compound  space group  experiment  functional  average volume per atom [Å3/atom]
triclinic SrAlH4I  P-1, triclinic  -  r2SCAN+rVV10  19.6
LiBiF4  I41/a  volume = 13.25 Å³/atom (diffraction)  r2SCAN+rVV10  12.8
La3Ac  Pm-3m  -  PBE  38.9
rock-salt LaBi  -  -  r2SCAN+rVV10  36.4